Computed values

SiO2 in I-42d by r²SCAN -> net magnetic moment μ 0.0 Bohr magnetons per atom
WMgO4 in C2/m by r2SCAN+U -> modulus of rigidity (G) 25 GPa, Young's modulus 70 GPa
Ta3SiC in Cmcm by r²SCAN -> ΔHf -0.7 eV atom⁻¹
CuAu-ordered Ga0.5Al0.5As in P-4m2, temperature: 300 by r²SCAN -> lattice thermal conductivity along the most conductive direction at 300 K (BTE, r2SCAN) 45.67 W/m-K, isotopically pure average lattice thermal conductivity at 300 K (r2SCAN, BTE) 44.28 W/m-K, four-phonon contribution to the total scattering rate of heat-carrying phonons at 300 K (BTE, r2SCAN) 10.3 %, phonon MFP at 50% of cumulative κL at 300 K from the Boltzmann transport equation with r2SCAN 244.5 nm, κ_lat along the a axis at 300 K from the phonon Boltzmann equation in r2SCAN 45.67 W/m-K, component of the lattice thermal conductivity tensor along b at 300 K (DFT-r2SCAN, BTE) 45.67 W/m-K [experiment: Ga0.5Al0.5As (alloy, F-43m): thermal conductivity = 11 W/(m K) (alloy)]
MnNdB4(010) in Pbam by r²SCAN -> E_surf 2.4 J m⁻²
MoIrO4 in Cmmm by r2SCAN+U -> ΔHf -1.5 eV atom⁻¹
SbBO4 in I4_1/amd, temperature: 300 by r²SCAN -> c-axis lattice thermal conductivity at 300 K from the Boltzmann transport equation with r2SCAN 28.28 W/m-K
OI-HfO2 by HSE06, on the structure from r2SCAN -> high-frequency dielectric constant (HSE06) 4.45 [experiment: HfO2 (phase not stated): electronic permittivity = 4 (from refractive index squared)]
PtCaSi in P2_13 by r2SCAN, from the optical spectrum -> free-carrier plasma frequency ωp 2.86 eV
V4CaO9 in P4/n by r2SCAN+U (remark: the magnetic order is undecided) -> net magnetic moment μ 0.0 Bohr magnetons per atom
Rb2Sn2S3 in I213, (211) surface by r2SCAN+rVV10 (remark: may be polar) -> E_surf 0.4 J m⁻²
Ir3HfH in R3m by r²SCAN -> bulk elastic modulus 283 GPa
Fe3CsTe3 in P-3 by r2SCAN+rVV10 -> modulus of rigidity (G) 12 GPa, Young's modulus 30 GPa
Cu3KSe2 in P-3m1 by r2SCAN+rVV10 -> D_calc 4.39 g/cm^3, decomposition energy (negative if stable) 75 meV per atom, cohesion energy 3.58 eV atom⁻¹
TaAu2 in P6/mmm, (11-20) surface by r2SCAN+rVV10 -> E_surf 2.2 J m⁻²
SnMnZnN3 in C222 by r²SCAN -> average volume per atom 13 A^3/atom
Al3Ir2 in I4/mmm by r²SCAN -> root mean square Fermi velocity 3.97 10⁵ m/s
CuAs2 in P2_1/c by HSE -> calculated Eg 1.1 eV
Co5Ge2B(112) in I4/mcm by r²SCAN -> E_surf 1.6 J m⁻²
Al3AsS3 in P63mc by r2SCAN+rVV10 -> net magnetic moment μ 0.0 Bohr magnetons per atom
VF3 in Cmcm by r²SCAN -> ΔHf -3.3 eV atom⁻¹ [experiment: VF3 (R-3c): formation enthalpy = -1263 kJ/mol (quoted experimental enthalpy)]
NbMoO4 in P212121 by r2SCAN+U -> net magnetic moment μ 0.0 Bohr magnetons per atom
HfTaB4 in P6/mmm by r2SCAN, from the Fermi surface -> mean plasma energy ħω_p 7.37 eV
Hf6O(11-23) in P-31c by r²SCAN -> E_surf 2.1 J m⁻²